Calculated properties

With OFR2, we obtain for Mg3TeSe2 (Immm, No. 71) ((010) plane strained biaxially by +2%) a calculated band gap of 1.08 eV.

With r²SCAN+D3(BJ), we obtain for VTiNbS6 (Cm) a density of states within about 0.2 eV of the Fermi level of 0.192 states/eV per atom, a spin polarisation near the Fermi level of 59.87 % and a largest spin moment on one atom of 1.242 μB.

Calculations on IrCuN4 (Cmmm) with PBEsol yield a volume of 10.0 Å³/atom.

Calculations on AcAgTeO6 (P312, No. 149) with LAK yield a reflectance at 589 nm of 24.18 %, a refractive index at 589 nm of 1.631, an extinction coefficient at 589 nm of 1.297, a refractive index at 193 nm of 1.821 and an extinction coefficient at 193 nm of 0.403.

Calculations on Zr2Ir2SnAl (P-6m2, No. 187) (with the lattice vectors of Zr2Ir2GaAl) with AM05 (remark: doubtful: it relaxed to a cell whose proportions differ from the given one's by over 8%) yield a density of states within about 0.2 eV of the Fermi level of 0.639 states/eV per atom.

Calculations on B8 aluminum arsenide ((0001) plane strained biaxially by -1%) with r²SCAN+D3(BJ) yield a volume of 17.5 Å³/atom. Experimentally, unstrained AlAs (F-43m) has a volume of 22.67 Å³/atom (diffraction).

Calculations on SnGe7SeTe7 (Cm) with HSE06 yield a calculated band gap of 0.46 eV.

Calculations on Y2Cu4As5 (I4/mmm, No. 139) (-0.8% [110] uniaxial strain) with PBEsol yield a density of states within about 0.4 eV of the Fermi level of 0.303 states/eV per atom, an energy relative to the unstrained cell of 0.468 meV/atom and a uniaxial stress, positive in tension of -1.049 GPa.

With r2SCAN, we obtain for barium metaniobate (Pmma, No. 51) a formation energy of -3.14 eV/atom.

With r²SCAN+D3(BJ), we obtain for oxammite (C2H10N2O5) (remark: doubtful) a hole mass (harmonic mean over directions) of 4.630 m_e.

With MACE-MPA-0 (machine-learned potential), we obtain for Sr4CuAuBi2 (P4/mmm, No. 123) a formation energy of -0.66 eV/atom.

With HSE06, we obtain for WHfSi3C5 (P3m1) a calculated band gap of 0.00 eV.

With r2SCAN, we obtain for lithium rhodate(IV) (Immm, No. 71) (with the lattice vectors of Li2TaO3) a mean distance to the nearest neighbour of 2.011 Å and a mean distance from the Rh site to its 6 nearest neighbours of 2.015 Å.

With MACE-MPA-0 (machine-learned potential), we obtain for CuGeBiSe (R3m, No. 160) an elastic constant C44 of 9.73 GPa, a Poisson's ratio (Hill average) of 0.357, a longitudinal speed of sound in a polycrystal of 3.173 km/s, a transverse speed of sound in a polycrystal of 1.495 km/s and an elastic Debye temperature of 167.7 K.

With PBEsol, we obtain for TiWO5 (Amm2, No. 38) ((010) plane strained biaxially by -1%) a volume of 12.7 Å³/atom.

With LDA, we obtain for Zr2NiGeSi (C2/m, No. 12) a density of states within about 0.2 eV of the Fermi level of 0.593 states/eV per atom.

Calculations on Bi2GeO5 (Cmc21, No. 36) ((001) plane strained biaxially by +1.5%) with r2SCAN yield an energy relative to the unstrained cell of 3.217 meV/atom and a mean in-plane stress, positive in tension of 2.640 GPa.

Calculations on Au2Ag6Bi (Immm, No. 71) (3 GPa) with PBEsol yield a volume of 17.6 Å³/atom.

With rSCAN, we obtain for Hf5AlC2 (P-6m2, No. 187) (remark: doubtful: it includes the strain energy of another functional's geometry) a formation energy of -0.70 eV/atom.

Calculations on IrNiCu2 (C2/m) (+1% biaxial strain in the (100) plane) with vdW-DF-cx yield a density of states within about 0.2 eV of the Fermi level of 1.056 states/eV per atom and a mean Fermi velocity of 2.693 10⁵ m/s.

With LDA, we obtain for C3H9In (P42/n, No. 86) (1.5 GPa) a calculated smallest direct gap of 4.052 eV.

With PBEsol+DMFT, we obtain for TiVPd10 (C2/m, No. 12) a calculated band gap of 0.00 eV.

Calculations on Si4CSn3 (R3m, No. 160) with r2SCAN yield a volume of 23.1 Å³/atom.

Calculations on CuInSn (R3m) with SevenNet-0 (machine-learned potential) yield a volume of 22.0 Å³/atom.

With r2SCAN, we obtain for orthorhombic inverse perovskite Sr3SiO (under +2.25% shear between [100] and [010]) an energy relative to the unstrained cell of 1.571 meV/atom and a shear stress of 0.859 GPa.

With OFR2, we obtain for InSbSSe2 (P3m1, No. 156) (-0.5% [11-20] uniaxial strain) a mean electron effective mass of 0.17 m_e.

With r²SCAN+D3(BJ), we obtain for niobium disulfide (P63/mmc, No. 194) (-3% [11-20] uniaxial strain) a lattice constant a of 3.349 Å, a lattice constant c of 23.67 Å, a density of 4.630 g/cm³, a mean distance to the nearest neighbour of 2.458 Å, a shortest distance from S to its first shell of neighbours of 2.457 Å and a longest distance from S to its first shell of neighbours of 2.481 Å. In the lab, unstrained NbS2 (rhombohedral, R3m) shows a density of 4.4 g/cm³ (298 K).

With LDA, we obtain for CZTS (Pmn21, No. 31) ((010) plane strained biaxially by +2.4%) (remark: doubtful: the gap is so narrow that the bands may be crossed or inverted) a calculated smallest direct gap of 0.029 eV.

With HSE06, we obtain for UWB4 (Cmmm, No. 65) ((001) plane strained biaxially by +2%) (remark: doubtful) a volume of 10.8 Å³/atom.

With PBEsol, we obtain for Hf2CrMn (Fm-3m) (-3% uniaxial strain along [111], other dimensions held) a density of states within about 0.2 eV of the Fermi level of 1.139 states/eV per atom, a mean Fermi velocity of 3.466 10⁵ m/s, a spin polarisation near the Fermi level of -64.25 %, a largest spin moment on one atom of 1.625 μB, an energy relative to the unstrained cell of 11.38 meV/atom and a uniaxial stress, positive in tension of -7.591 GPa.

With PBEsol+D3, we obtain for ordered Al0.8Ga0.2P (I-4, No. 82) (remark: doubtful) a mean electron effective mass of 0.32 m_e.

Calculations on Hg2Zn3Se4Te (R3m) (at 4 GPa) with HSE06 yield a lattice constant a of 4.131 Å, a lattice constant c of 51.03 Å, a density of 6.876 g/cm³, a mean distance to the nearest neighbour of 2.498 Å, a shortest distance from Hg to its first shell of neighbours of 2.591 Å and a longest distance from Hg to its first shell of neighbours of 2.602 Å.